Simulation summary

- Sn6SiO8 in No. 216: sX-LDA calculated energy band gap 1.82 eV
- AgCuCdSiS4 in No. 82: AK13 calculated energy band gap 1.97 eV
- Sc2S2Se in No. 71: optB86b-vdW calculated energy band gap 1.19 eV
- B1 PbSe: HSE06 calculated energy band gap 0.78 eV [measured: band gap = 0.27 eV (powder, diffuse reflectance)]
- Sr4HfPbO8 in No. 10, sheared by +6.75% between the [001] and [010] axes: evGW0@PBEsol calculated energy band gap 3.25 eV
- Cs2BiSbN2 in Cm: HSE06 (remark: doubtful: it relaxed to a cell whose proportions differ from the given one's by over 8%) calculated energy band gap 0.00 eV
- Nb2BSb in No. 194, using the Nb2BAs cell parameters: r²SCAN+SOC calculated energy band gap 0.00 eV
- γ-TaNO, uniaxial [001] strain of -4.5%, laterally clamped: HISS+SOC calculated energy band gap 4.09 eV [measured: unstrained TaNO (C2/m): band gap = 2.03 eV (powder, optical)]
- CrCu2Pd in No. 123, using the CrPt2Pd cell parameters: HSE06 calculated energy band gap 0.00 eV
- CsKAuP in No. 40: DD-r²SCANH+SOC calculated energy band gap 1.99 eV
- AgCoSeS in No. 8: B3PW91 calculated energy band gap 1.19 eV
- In2Al2As3P in Pmm2: HSE06 calculated energy band gap 1.66 eV
- KAgF2 in No. 166: DD-r²SCANH+SOC calculated energy band gap 6.43 eV
- PtSeTe in C2/m, +2.25% shear strain between [010] and [001]: HSE06+D3(BJ) calculated energy band gap 0.00 eV
- MgH4O2Br2 in No. 12: DD-r²SCANH calculated energy band gap 7.76 eV
- In3AlP2As2 in No. 156, -1.5% strain applied along the [1-100] axis: RS-DDH+SOC calculated energy band gap 0.90 eV